Calculated properties

Calculations on WMoO6 in Pmn21 (-1% biaxial strain in the (010) plane) with r²SCAN+rVV10 yield a length of lattice vector a of 3.683 angstrom, a b-axis lattice constant of 13.95 angstrom, a unit-cell edge length c of 3.794 angstrom, a ρ of 6.401 g cm⁻³, a nearest-neighbor distance averaged over all atoms of 1.775 angstrom and a shortest bond length from O to its first coordination sphere of 1.673 angstrom. With DFT (PBE), we obtain for SmCr<sub>2</sub>Cu<sub>2</sub>Al in P6/mmm, no. 191 a length of lattice vector a of 9.076 angstrom and a unit-cell edge length c of 4.297 angstrom. When ZnS (P63mc) is measured, a = 3.82, c = 18.72 Å (6H) and the density is 4.099 g/cm³ (6H). With DFT (PBE), we obtain for 6H-ZnS in P63mc a length of lattice vector a of 3.849 angstrom, a unit-cell edge length c of 18.88 angstrom, a ρ of 4.007 g cm⁻³ and a nearest-neighbor distance averaged over all atoms of 2.358 angstrom. With DFT (PBEsol), we obtain for Zr<sub>4</sub>WC<sub>5</sub> in R-3m, no. 166 a length of lattice vector a of 3.249 angstrom, a unit-cell edge length c of 39.85 angstrom, a ρ of 8.323 g cm⁻³ and a nearest-neighbor distance averaged over all atoms of 2.282 angstrom. With DFT (PBEsol), we obtain for LiMn<sub>3</sub>Fe<sub>2</sub>O<sub>8</sub> in R3m, no. 160 (at a pressure of 6 GPa) a length of lattice vector a of 5.670 angstrom, a unit-cell edge length c of 13.82 angstrom, a ρ of 5.328 g cm⁻³, a nearest-neighbor distance averaged over all atoms of 1.890 angstrom, a shortest bond length from O to its first coordination sphere of 1.875 angstrom and a maximum distance from O to its first-shell neighbors of 1.936 angstrom. Calculations on InGaAlP3 in Imm2 (-1% biaxial strain in the (001) plane) with DFT (PBE) yield a length of lattice vector a of 3.950 angstrom, a b-axis lattice constant of 3.956 angstrom, a unit-cell edge length c of 17.16 angstrom, a ρ of 3.770 g cm⁻³, a nearest-neighbor distance averaged over all atoms of 2.413 angstrom and a shortest bond length from Al to its first coordination sphere of 2.383 angstrom. In experiments on KAg2PS4 (I-42m), a = 6.647, c = 8.169 Å (diffraction). With DFT (PBEsol), we obtain for KAg2PS4 in I-42m a length of lattice vector a of 6.504 angstrom, a unit-cell edge length c of 8.278 angstrom, a ρ of 3.927 g cm⁻³, a nearest-neighbor distance averaged over all atoms of 2.313 angstrom, a shortest bond length from Ag to its first coordination sphere of 2.544 angstrom and a maximum distance from Ag to its first-shell neighbors of 2.544 angstrom. Calculations on a sheet of As2Se3 (-1.2% uniaxial strain along a shortest lattice vector) with DFT-LDA yield a length of lattice vector a of 3.644 angstrom, a b-axis lattice constant of 9.303 angstrom, a nearest-neighbor distance averaged over all atoms of 2.497 angstrom, a vertical distance between the top and bottom atoms of 5.654 angstrom, a shortest bond length from Se to its first coordination sphere of 2.421 angstrom and a maximum distance from Se to its first-shell neighbors of 2.977 angstrom. With r2SCAN meta-GGA, we obtain for ordered In<sub>0.5</sub>Ga<sub>0.5</sub>Se<sub>0.5</sub>Te<sub>0.5</sub> in Ima2, no. 46 ((001) biaxial strain, ε = -3.6%) a length of lattice vector a of 6.695 angstrom, a b-axis lattice constant of 7.704 angstrom, a unit-cell edge length c of 8.802 angstrom, a ρ of 5.722 g cm⁻³, a nearest-neighbor distance averaged over all atoms of 2.786 angstrom and a shortest bond length from Te to its first coordination sphere of 2.812 angstrom. Experiment gives PrMn4Al8 (I4/mmm) a = 8.962, c = 5.143 Å (CeMn4Al8 type). Calculations on PrMn<sub>4</sub>Al<sub>8</sub> in I4/mmm, no. 139 with DFT (PBE) yield a length of lattice vector a of 8.938 angstrom and a unit-cell edge length c of 5.067 angstrom. Calculations on MnFeB2 in P21/m (+0.5% biaxial strain in the (001) plane) with DFT (PBEsol) yield a length of lattice vector a of 4.043 angstrom, a b-axis lattice constant of 2.964 angstrom, a unit-cell edge length c of 5.315 angstrom, a ρ of 6.904 g cm⁻³, a nearest-neighbor distance averaged over all atoms of 1.965 angstrom and a shortest bond length from B to its first coordination sphere of 1.799 angstrom. Calculations on BiSn in Fm-3m, no. 225 with DFT (PBE) yield a length of lattice vector a of 6.370 angstrom, a ρ of 8.419 g cm⁻³, a nearest-neighbor distance averaged over all atoms of 3.185 angstrom, a shortest bond length from Sn to its first coordination sphere of 3.185 angstrom and a maximum distance from Sn to its first-shell neighbors of 3.185 angstrom. Calculations on a sheet of MoReS4 with DFT (PBE) yield a length of lattice vector a of 3.143 angstrom, a b-axis lattice constant of 5.562 angstrom, a nearest-neighbor distance averaged over all atoms of 2.397 angstrom, a vertical distance between the top and bottom atoms of 3.267 angstrom, a shortest bond length from Mo to its first coordination sphere of 2.407 angstrom and a maximum distance from Mo to its first-shell neighbors of 2.465 angstrom. Calculations on ordered W<sub>0.5</sub>Mo<sub>0.5</sub>Si<sub>2</sub> in P2, no. 3 ((010) biaxial strain, ε = -0.8%) with DFT (PBEsol) yield a length of lattice vector a of 6.534 angstrom, a b-axis lattice constant of 4.597 angstrom, a unit-cell edge length c of 7.864 angstrom, a ρ of 8.270 g cm⁻³, a nearest-neighbor distance averaged over all atoms of 2.538 angstrom and a shortest bond length from Si to its first coordination sphere of 2.531 angstrom. With DFT (PBEsol), we obtain for ordered W<sub>2</sub>Ga<sub>0.5</sub>Al<sub>0.5</sub>C in P-6m2, no. 187 (uniaxial strain ε = -1% along [0001]) a length of lattice vector a of 3.017 angstrom, a unit-cell edge length c of 13.28 angstrom, a ρ of 13.59 g cm⁻³, a nearest-neighbor distance averaged over all atoms of 2.271 angstrom, a shortest bond length from W to its first coordination sphere of 2.113 angstrom and a maximum distance from W to its first-shell neighbors of 2.113 angstrom. With DFT (PBEsol), we obtain for TaNbS<sub>5</sub> in I4mm, no. 107 a length of lattice vector a of 6.435 angstrom, a unit-cell edge length c of 11.36 angstrom, a ρ of 3.066 g cm⁻³ and a nearest-neighbor distance averaged over all atoms of 2.312 angstrom.